Simulation summary

Task: estimate the DFT-r2SCAN result for elpasolite-type Rb2NaAlF6.
Answer: D_calc 3.948 g/cm³, nearest-neighbor distance averaged over all atoms 2.094 Å, a 8.260 Å and ⟨d⟩ from the Rb site to its 12 NNs 2.930 Å
Experiment gives it a = 8.309 Å (single crystal, single-crystal X-ray diffraction).

Q: What does DFT-r2SCAN give for LiCrSnO4 [Imma, #74]?
A: The highest spin magnetic moment among all atomic sites is 2.910 Bohr magnetons.

Task: estimate the DFT-PBEsol result for GeSc2Se4 [I-4m2, #119].
Answer: formation energy -1.23 eV atom⁻¹

Task: estimate the DFT-PBE result for HfZrO4 [P-4m2, #115] (-3% (001) biaxial strain).
Answer: volume 10.9 A^3/atom

Q: What does DFT-PBE give for Ag4Pd [Ccce]?
A: The density of states within about 0.2 eV of the Fermi energy is 0.287 states/eV per atom.

Q: What does DFT-PBEsol give for L10 PdPt [P4/mmm, #123]?
A: The volume is 14.7 A^3/atom.

Q: What does SevenNet-0+D3(BJ) (machine-learned potential) give for Ga4AlPAs4 [R3m, #160]?
A: The volume is 22.3 A^3/atom.

Task: estimate the MS2 result for YAlN2 [P3m1, #156].
Answer: directionally averaged hole effective mass (harmonic mean) 1.951 m₀

Q: What does GW (G₀W₀@PBE) give for Mg3Sb2 [P-3m1, #164] (+1% (11-20) biaxial strain)?
A: The calculated energy band gap is 0.54 eV.
Experiment gives unstrained Mg3Sb2 (α, P-3m1) a band gap of 0.82 eV (298 K).

Task: estimate the DFT-PBEsol result for In5AlP4As2 [Cm, #8] (+3% biaxial strain parallel to (001), zero out-of-plane strain) (remark: doubtful: the gap is so narrow that the bands may be crossed or inverted).
Answer: calculated energy band gap 0.13 eV

Q: What does PBE+D3(BJ) give for Na2CdSe2O6 [R-3m, #166] (remark: doubtful)?
A: The electron effective mass m* is 2.90 m₀.

Q: What does DFT-PBEsol give for Ca2GeO4 [P21/c]?
A: The Debye characteristic temperature from elastic data is 425.2 K.

Q: What does DFT-r2SCAN give for In3Ag5S4 [Cm, #8] (at p = 1 GPa)?
A: The calculated energy band gap is 0.26 eV.

Task: estimate the GW (G₀W₀@PBE) result for WMoSe4 [P-6m2, #187] (at p = 4 GPa).
Answer: calculated direct gap Eg,dir 1.819 eV
When WMoSe4 (alloy, P63/mmc) at ambient pressure is measured, the smallest direct gap is 1.56 eV (optical absorption at room temperature).

Task: estimate the DFT (LDA) result for TiMoSi4 [Amm2] (+3% biaxial strain in the (001) plane).
Answer: density of states within about 0.2 eV of the Fermi energy 0.709 states/eV per atom

Q: What does HSE06@PBE give for Cd4HfSnO8 [P2/m, #10]?
A: The calculated energy band gap is 2.21 eV.

Task: estimate the DFT-PBE result for CaMnGa3 [P4/mmm, #123].
Answer: volume 18.8 A^3/atom

Q: What does DFT (LDA) give for K2SeBr6 [Fm-3m, #225] (-1% [110] uniaxial strain)?
A: The volume is 28.4 A^3/atom.
In the lab, unstrained K2SeBr6 (Fm-3m) shows a volume of 30.91 Å³/atom (diffraction).

Q: What does DFT-PBE give for MnCdZn2O4 [P3m1, #156]?
A: The total magnetic moment per atom is 0.60 μB per atom.

Q: What does DFT (LDA) give for Au3In4Sn2 [P-3m1, #164] (+2.25% [0001] uniaxial strain)?
A: The density of states within about 0.2 eV of the Fermi energy is 0.390 states/eV per atom.

Task: estimate the DFT-PBE result for Al2AsSb [P3m1, #156] (+1% [0001] uniaxial strain) (remark: doubtful: the gap is so narrow that the bands may be inverted).
Answer: directionally averaged hole effective mass (harmonic mean) 0.190 m₀

Q: What does DFT-PBEsol give for Mg2Zn2SeTe3 [Fmm2, #42] (-0.5% [100] uniaxial strain)?
A: The strain energy per atom is 0.138 meV atom⁻¹ and the uniaxial stress (tension positive) is -0.256 GPa.

Q: What does SevenNet-0 (machine-learned potential) give for TiPtSi [F-43m, #216] (-2.4% (001) biaxial strain)?
A: The volume is 17.0 A^3/atom.

Task: estimate the PBE+D3(BJ) result for Mo2Se3Te [P3m1] (+1.6% biaxial strain in the (0001) plane, other dimensions held) (remark: without LO-TO splitting).
Answer: top zone-centre optical mode 337 cm^-1

Q: What does DFT-PBEsol give for rock-salt LaTe [Fm-3m]?
A: The density of states within about 0.2 eV of the Fermi energy is 0.670 states/eV per atom, the avg. Fermi velocity vF is 6.663 10⁵ m/s, the modulus of rigidity (Hill average) is 23.48 GPa, the Young's modulus (Voigt–Reuss–Hill average) is 62.60 GPa, the elastic modulus C11 is 162.1 GPa and the elastic modulus C12 is 12.57 GPa.

Q: What does PBE+D3 give for InGa4P5 [I-4m2]?
A: The volume is 21.7 A^3/atom.

Task: estimate the PET-OMAD-S (machine-learned potential) result for CdBe4S5 [R3m, #160].
Answer: modulus of rigidity (Hill average) 44.78 GPa, Young's modulus (Voigt–Reuss–Hill average) 113.5 GPa, elastic modulus C11 136.4 GPa, elastic modulus C12 48.94 GPa, elastic modulus C13 43.40 GPa and elastic modulus C33 194.5 GPa

Q: What does DFT-PBE give for LaScO3 [I4/mcm, #140]?
A: The electron effective mass m* is 0.90 m₀.

Q: What does DFT-PBEsol give for Mn2Co3Au3 [P-4m2, #115]?
A: The formation energy is 0.10 eV atom⁻¹.

Q: What does DFT-PBE give for a 2D sheet of MnI2 (uniaxially strained by -1% along a shortest lattice vector)?
A: The ionisation energy is 5.22 eV.

Q: What does DFT-PBE give for pyrite-type CdSe2 [Pa-3]?
A: The formation energy is -0.33 eV atom⁻¹.

Q: What does GW (G₀W₀@PBE) give for W2SSe3 [P3m1, #156]?
A: The calculated energy band gap is 1.19 eV.